We ran DFT-HSE06 on MnAlF5 (Immm) (+1.6% biaxial strain in the (100) plane) and found that its volume is 13 Å³/atom. As measured, unstrained MnAlF5 (Cmcm) has a volume of 12.03 Å³/atom (diffraction). When Cd3HgSTe3 (P3m1) is calculated with DFT (LDA), the volume is 31 Å³/atom. We ran PET-MAD-S 1.6 (machine-learned potential) on LaAl2GaN4 (Pmm2) and found that its volume is 13 Å³/atom. When MgGa2SeSTe2 (P1, triclinic) is calculated with DFT-PBEsol, the volume is 27 Å³/atom. When cobalt disilicide (I4/mcm, tetragonal) (under an applied pressure of 1.5 GPa) is calculated with optB88-vdW, the volume is 12 Å³/atom. Measurements on CoSi2 (Fm-3m) at ambient pressure find a volume of 12.87 Å³/atom (diffraction). When ZrZnIn2 (P4/mmm, tetragonal) (under an applied pressure of 1.5 GPa) is calculated with SevenNet-0 (machine-learned potential), the volume is 20 Å³/atom. We ran MACE-MPA-0+D3(BJ) (machine-learned potential) on CaPbGa2O5 (Cm) and found that its volume is 13 Å³/atom. We ran DFT-PBEsol on Pd3PtTe4 (C2/m, monoclinic) and found that its volume is 21 Å³/atom. When NbNi3 (Fmmm, orthorhombic) is calculated with DFT-PBEsol, the volume is 12 Å³/atom. In the lab, NbNi3 (Pmmn) shows a volume of 12.32 Å³/atom (diffraction). We ran DFT-r2SCAN on K4ZnSb2 (R-3m, rhombohedral) and found that its volume is 43 Å³/atom. We ran PET-OMAD-S (machine-learned potential) on CdPb2HgSTe3 (Pm, monoclinic) and found that its volume is 36 Å³/atom. We ran DFT-HSE06 on TaTiN2 (Cmc21) and found that its volume is 10 Å³/atom. We ran DFT-r2SCAN on Al3N2Sb (P3m1, trigonal) and found that its volume is 16 Å³/atom. We ran r2SCAN+D3(BJ)-ATM on HgHfCl6 (R-3, rhombohedral) and found that its volume is 25 Å³/atom. We ran PET-OMat-S (machine-learned potential) on InAl2NP2 (Imm2, orthorhombic) and found that its volume is 19 Å³/atom. When Sr2MnZnO2Te2 (Cm, monoclinic) is calculated with DFT-PBEsol, the volume is 23 Å³/atom. We ran DFT-r2SCAN on LaEr2Ga (P4/mmm) and found that its volume is 29 Å³/atom. When Ca2MnTeO6 (Fm-3m, cubic) is calculated with DFT-HSE06 (remark: not the ground state), the volume is 12 Å³/atom. When HfMoGe (Pnma, orthorhombic) is calculated with DFT-HSE06, the volume is 17 Å³/atom. When La2Ir (P-3m1, trigonal) is calculated with DFT-PBEsol, the volume is 33 Å³/atom. We ran EAM (force field) on MgZr3 (I4/mmm, tetragonal) and found that its volume is 23 Å³/atom. When Cd2ZnSe2Te (I-4m2, tetragonal) is calculated with DFT-r2SCAN, the volume is 29 Å³/atom. We ran DFT (LDA) on K2Ag2SeTe (P-6m2, hexagonal) and found that its volume is 27 Å³/atom. We ran DFT-r2SCAN on Sc2ZrAl6 (P6/mmm, hexagonal) and found that its volume is 18 Å³/atom.